Computed values

r2SCAN predicts that monoclinic cadmium thiogermanate [Cc] has a cell volume per atom of 23.8 A^3/atom. Experimentally, Cd4GeS6 (Cc) has a volume of 23.06 Å³/atom (293 K, diffraction). r2SCAN+rVV10 predicts that orthorhombic BiSnHo [Cmcm] has a cell volume per atom of 27.2 A^3/atom. HSE06 predicts that La3GaSe6 [Cmc21] has a cell volume per atom of 29.6 A^3/atom. r2SCAN+rVV10 gives cubic ordered GaSb0.25As0.75 [P-43m] a cell volume per atom of 24.0 A^3/atom. r2SCAN predicts that LiMgAg4 [C2/m] has a cell volume per atom of 17.0 A^3/atom. r2SCAN+rVV10 gives Cd3BeTe4 [I-42m] a cell volume per atom of 31.1 A^3/atom. r2SCAN predicts that cubic Nb4Ba3O12 [Im-3m] has a cell volume per atom of 14.0 A^3/atom. r2SCAN predicts that Ba3Ir(CN)3 [P63/m] has a cell volume per atom of 21.6 A^3/atom. r2SCAN predicts that orthorhombic SnY2Se [Cmcm] has a cell volume per atom of 25.9 A^3/atom. r2SCAN predicts that Sr2AuN [Cmcm] has a cell volume per atom of 23.5 A^3/atom. Experiment gives Sr2AuN (Cmcm) a volume of 23.61 Å³/atom (diffraction). r2SCAN+rVV10 gives trigonal Nb4Sr5O15 [P-3c1] a cell volume per atom of 13.2 A^3/atom. Experiment gives it a volume of 13.30 Å³/atom (293 K, diffraction). r2SCAN+U predicts that trigonal FeCaTeO6 [P312] has a cell volume per atom of 12.7 A^3/atom. r2SCAN predicts that orthorhombic AlInSeS2 [Cmc2_1] has a cell volume per atom of 24.2 A^3/atom. r2SCAN+rVV10 gives tetragonal Ga2ZnGeN4 [I-42m] a cell volume per atom of 11.3 A^3/atom. HSE06 predicts that Li3MoN3 [Cmc21] has a cell volume per atom of 11.4 A^3/atom. HSE06 gives triclinic Bi3SbO7 [P-1] a cell volume per atom of 15.1 A^3/atom. When it is measured, the volume is 14.88 Å³/atom (diffraction).